{"formula": "CaLaAu2Ge2", "sg": "P-3m1, No. 164", "xc": "r2SCAN meta-GGA", "volume per atom [Å3/atom]": 23.2}
{"formula": "Li3MnFe4O8", "sg": "P1, No. 1", "xc": "r2SCAN meta-GGA", "volume per atom [Å3/atom]": 11.2}
{"formula": "VP2O7", "sg": "Fdd2, No. 43", "xc": "GGA-PBE", "volume per atom [Å3/atom]": 13.6, "experiment": "VP2O7 (P21): volume = 12.38 Å³/atom (diffraction)"}
{"formula": "Cs2PdCl4 (cesium tetrachloropalladate(II))", "sg": "P4/mmm, No. 123", "xc": "GGA-PBE", "volume per atom [Å3/atom]": 39.4, "experiment": "volume = 36.76 Å³/atom (diffraction)"}
{"formula": "BaPtSn2As", "sg": "I4mm", "xc": "GGA-PBE", "volume per atom [Å3/atom]": 26.0}
{"formula": "GdPt3Ga6", "sg": "P-6m2, No. 187", "xc": "r2SCAN meta-GGA", "volume per atom [Å3/atom]": 17.6}
{"formula": "CsRbFe2O4", "sg": "P2_1, No. 4", "xc": "r2SCAN+U", "volume per atom [Å3/atom]": 17.8}
{"formula": "cubic CaMn7O12", "xc": "r2SCAN meta-GGA", "volume per atom [Å3/atom]": 10.0, "experiment": "CaMn7O12 (R-3): volume = 10.01 Å³/atom (293 K, diffraction)"}
{"formula": "TlInGeTe4", "sg": "I-4, No. 82", "xc": "r2SCAN+rVV10", "volume per atom [Å3/atom]": 35.1}
{"formula": "V4O7 (tetravanadium heptoxide)", "sg": "P-1, No. 2", "xc": "HSE06 hybrid DFT", "volume per atom [Å3/atom]": 10.0, "experiment": "volume = 9.82 Å³/atom (diffraction)"}
{"formula": "δ-tantala", "xc": "r2SCAN meta-GGA", "volume per atom [Å3/atom]": 12.6, "experiment": "Ta2O5 (Pmmm): volume = 12.73 Å³/atom (diffraction)"}
{"formula": "sudburyite (palladium antimonide)", "sg": "P6_3/mmc, No. 194", "xc": "r2SCAN meta-GGA", "volume per atom [Å3/atom]": 20.6, "experiment": "volume = 20.10 Å³/atom (diffraction)"}
{"formula": "K2CoS2", "sg": "Ibam, No. 72", "xc": "r2SCAN+rVV10", "volume per atom [Å3/atom]": 25.1}
{"formula": "AgBiCr2O8", "sg": "I-4, No. 82", "xc": "GGA-PBE", "volume per atom [Å3/atom]": 13.0, "experiment": "volume = 12.94 Å³/atom (diffraction)"}
{"formula": "Ni3S2", "sg": "P3221", "xc": "r2SCAN meta-GGA", "volume per atom [Å3/atom]": 13.0, "experiment": "Ni3S2 (R32): volume = 13.60 Å³/atom (diffraction)"}
{"formula": "Rb2AlS2I", "sg": "C2/m, No. 12", "xc": "HSEsol", "volume per atom [Å3/atom]": 40.4}